Calculations on Ta₃AlC₂ MAX phase with vdW-DF2 yield a density of states within about 0.4 eV of the Fermi level of 0.211 states/eV per atom. With DFT (PBEsol), we obtain for a neutral tellurium vacancy in a sheet of hafnium telluride HfTe₂ (calculated in a cell of 36 atoms) a height between the outermost atoms of 3.778 Å, a mean outward shift of the defect site's first shell of neighbours of 0.400 Å and a largest shift of a host atom of 0.402 Å. Calculations on MoTe4Br in P-1 with r2SCAN+D3(BJ) yield a volume of 30 Å³/atom. With DFT (PBE), we obtain for Sb substituting for Te in HgTe in F-43m (12.5% Sb) a lattice constant a of 6.639 Å, a mean distance from the doped site to its 4 nearest neighbours of 2.769 Å and a change in volume per atom of -0.787 %. With rev-vdW-DF2, we obtain for a 2D sheet of orthorhombic GeSe (2 ML) (remark: doubtful) a cleavage energy of 0.5 J/m2. Calculations on the intermetallic TiMg(110) surface in Pm3̄m, No. 221 (9.4 Å thick film) with EAM (force field) yield a surface energy of 0.5 J/m2. With DFT (PBE), we obtain for the scandium selenide Sc₂Se₃ in Pnma, No. 62 a lattice constant a of 10.61 Å, a lattice constant b of 3.791 Å, a lattice constant c of 10.60 Å, a density of 5.091 g/cm³, a mean distance to the nearest neighbour of 2.760 Å and a shortest distance between two atoms of 2.750 Å. Measurements on Sc2Se3 (Sc2S3 type, orthorhombic, Fddd) find a density of 4.55 g/cm³ (298 K). With PBE+D3(BJ), we obtain for a silicon dopant on a gallium site (site 1 of 4) in ordered GaTe₀.₂₅Se₀.₇₅ in P3m1, No. 156 (x_Si = 25%) a lattice constant a of 3.910 Å, a lattice constant c of 15.51 Å, a mean distance from the doped site to its 4 nearest neighbours of 2.421 Å and a change in volume per atom of -0.496 %. Calculations on Nb substituting for W (site 2 of 2) in WN in P63/mmc (1 in 16) with DFT (PBE) (remark: doubtful: the average over energy may be far from the value at the Fermi level itself, and can even change the other way) yield a density of states within about 0.4 eV of the Fermi level of 0.342 states/eV per atom. Calculations on neutral antisite copper on the calcium sublattice in infinite-layer CaCuO₂ (32-site supercell, all Δμ = 0 relative to the elemental phases) with DFT (LDA) (remark: doubtful) yield a formation energy of 6.6 eV. With HSEsol, we obtain for the (100) surface of palladium platinum sulfide PdPtS₂ in P2/m, No. 10 (21.4 Å thick film) (remark: doubtful: the step to a band edge, which was taken from another method's bands, may not hold here) an ionization potential of 6.3 eV. With DFT (r2SCAN), we obtain for a neutral arsenic vacancy in CuAu-ordered Ga₀.₅Al₀.₅As in P4̄m2, No. 115 (64-site supercell, all Δμ = 0 relative to the elemental phases) (remark: doubtful: it includes the strain energy of another functional's geometry) a formation energy of 3.9 eV. Calculations on Mg₂Zn₂S₃Se in Pmm2, No. 25 with DFT (PBEsol) (remark: doubtful) yield a hole mass (harmonic mean over directions) of 0.778 m_e. With HSE06@PBE, we obtain for a neutral nitrogen vacancy (site 2 of 8) in Ge₂SiN₄ in Pm, No. 6 (calculated in a cell of 42 atoms) a calculated widest gap near the Fermi level of 1.501 eV, a calculated gap between filled and empty levels of 1.313 eV, a net spin moment of the cell of 1 μB and a largest spin moment on one atom of 0.170 μB. With r2SCAN+rVV10, we obtain for CoC2N2S2 in C2/m a largest spin moment on one atom of 1.983 μB. Experimentally, CoC2N2S2 (C2/m) has an ordered moment of 3.02 μB (for Co, 1.5 K, neutron powder diffraction). Calculations on a neutral silicon interstitial in Zr₆Co₄GeSi₅ in Cm, No. 8 (calculated in a cell of 48 atoms) with DFT (PBEsol) yield a largest shift of a host atom of 0.501 Å.